Simulation summary

Crystal, Space group, Theory, Bulk modulus [GPa], measured
Cu4Sn7S16, R-3m, r2SCAN+rVV10, 50, -
BaAuAs, P6_3/mmc, r²SCAN, 58, -
Ba2PdGe3, Fmmm, r²SCAN, 55, -
Y3Sn4, Cmcm, r²SCAN, 66, -
Zr2Ni2Ag, P4/mbm, r²SCAN, 142, -
Pb24CuSn7Te32, R3m, r2SCAN+rVV10, 38, -
ZnPbBiSb, R3m, r2SCAN+rVV10, 41, -
gamma-Nb4N3, I4/mmm, r²SCAN, 301, -
La5IrSe4, I4/m, r²SCAN, 63, -
CrSiF6, P-1, r2SCAN+U, 30, -
Sm11Mg9Ni4, Cmmm, r²SCAN, 48, -
HfAs2, P4/nmm, r²SCAN, 122, -
NiAs-type chromium monoantimonide, P6_3/mmc, r²SCAN, 76, -
Y7CuI12, R-3, r2SCAN+rVV10, 26, -
yttrium sesquioxide, R-3, r²SCAN, 147, "Y2O3 (Ia-3): bulk modulus = 146 GPa (powder, equation of state)"
Sc2GeS, I4_1/amd, r²SCAN, 90, -